AgCu2IrCl8 (P-1) / r²SCAN / atomic volume 22.8 Å³/atom
La4PtGa (P21/m) / r²SCAN / atomic volume 31.5 Å³/atom
SrPd2GeAs (I4mm) / r²SCAN / atomic volume 19.8 Å³/atom
KLiIn₂I₈ (P3̄) / r2SCAN+rVV10 / atomic volume 40.7 Å³/atom
half-Heusler LaPdBi / r2SCAN+rVV10 / atomic volume 27.2 Å³/atom
Ba₂Ga₃Ge₅ (P4̄m2) / r²SCAN / atomic volume 23.2 Å³/atom
RhPd₈Au₂ (C2/m) / r²SCAN / atomic volume 15.3 Å³/atom
Hf2TeS6 (C2/m) / r2SCAN+rVV10 / atomic volume 23.6 Å³/atom
Al₄SnTe₇ (Pmn2₁) / r2SCAN+rVV10 / atomic volume 33.9 Å³/atom
CsLuMnO₃ (Cmcm) / r2SCAN+U / atomic volume 18.7 Å³/atom
C₁₂H₈Ag₂N₄ (C2/c) / r2SCAN+rVV10 / atomic volume 10.0 Å³/atom
C₃₄H₂₂S₄ (C2/m) / r2SCAN+rVV10 / atomic volume 10.8 Å³/atom; vs lab value: volume = 11.16 Å³/atom (150 K, diffraction)